[BEEF-vdW] Ba1 Bi1 Cd1 P1 Sr1 (Cmc21), (100) surface plane, 6.9 Å film: valence band maximum below the vacuum level = 3.68 eV
[HSE06@PBE] ordered GeS0.5Se0.5 (Pmc21), nanosheet, 2 layers (remark: doubtful): valence band maximum below the vacuum level = 4.99 eV; vs observed: GeS0.5Se0.5 (alloy, Pnma): ionisation energy 5.6 eV (XPS)
[r2SCAN] ordered In0.5Al0.5P0.25Sb0.75 (Cm), (010) surface plane, 8.7 Å film: valence band maximum below the vacuum level = 5.16 eV
[r2SCAN] F6 Mg1 Zn2 (P-31m), (10-10) surface plane, 4.4 Å film: valence band maximum below the vacuum level = 8.01 eV
[HISS+SOC] Hg1 S2 Tl4 (P-1), (100) surface plane, 3.9 Å film: valence band maximum below the vacuum level = 5.03 eV
[r2SCAN] Ca2 Mg1 O3 (Immm), (001) surface plane, 14.6 Å film: valence band maximum below the vacuum level = 3.46 eV
[PBEsol] Cs1 Ga1 Hg2 Se4, (001) slab, about 9 Å thick (on the ordered crystal's own axes): valence band maximum below the vacuum level = 5.57 eV
[HSE06] bismuth pyrotitanate (C2/m), (110) surface plane, 11.2 Å film: valence band maximum below the vacuum level = 6.89 eV
[HISS] ordered Cs0.5Rb0.5ZnP (P-3m1), (11-20) surface plane, 4.1 Å film: valence band maximum below the vacuum level = 3.19 eV
[HSE06] La2Ti2O7, (110) film, about 12 Å thick (on the ordered crystal's own axes), with S for the outermost O: valence band maximum below the vacuum level = 7.13 eV
[r2SCAN] NaInSi2O6 pyroxene, (001) surface plane, 10.3 Å film: valence band maximum below the vacuum level = 6.00 eV
[r2SCAN] Al1 In2 P1 Sb2 (I-4m2), (100) surface plane, 6.6 Å film: valence band maximum below the vacuum level = 4.91 eV
[MS1] Mg2STe (I-42d), (110) surface, 4.3 Å film: valence band maximum below the vacuum level = 6.31 eV
[PBEsol] B1 Ga2 N2 P1 (Imm2), (100) surface plane, 4.8 Å film: valence band maximum below the vacuum level = 5.27 eV
[HISS] Ba2CaF6 (Immm), (010) surface, 11.9 Å film: valence band maximum below the vacuum level = 8.71 eV
[AM05] ordered Cd0.5Hg0.5Te, Zn substitutional on Hg (ZnHg) in a sheet, 1 in 8 (remark: doubtful): valence band maximum below the vacuum level = 5.30 eV
[PBEsol] Ag2SnSe2Te (Cmc21), (010) surface, 3.8 Å film: valence band maximum below the vacuum level = 4.99 eV
[sX-LDA] Be1 Na1 P1 (P4/nmm), (101) surface plane, 13.0 Å film: valence band maximum below the vacuum level = 4.73 eV
[vdW-DF3-opt1] As1 Cs1 Zn1 (P-6m2), (11-20) surface plane, 8.4 Å film: valence band maximum below the vacuum level = 3.37 eV
[r²SCAN+rVV10] YNiF5 (C2/c), (110) surface, 10.1 Å film (remark: not the ground state): valence band maximum below the vacuum level = 7.74 eV
[SOGGA] AlNbO4 (C2/c), (010) surface, 15.1 Å film: valence band maximum below the vacuum level = 6.91 eV
[PBEsol] Y5P4Sb (R-3m), (11-20) surface, 4.0 Å film: valence band maximum below the vacuum level = 4.21 eV
[r2SCAN] Pb1 S2 Sn1 (Pmmn), (100) surface plane, 4.1 Å film: valence band maximum below the vacuum level = 4.99 eV
[GAM] Cd1 Te3 Zn2 (Cmc21), (100) surface plane, 13.1 Å film: valence band maximum below the vacuum level = 5.27 eV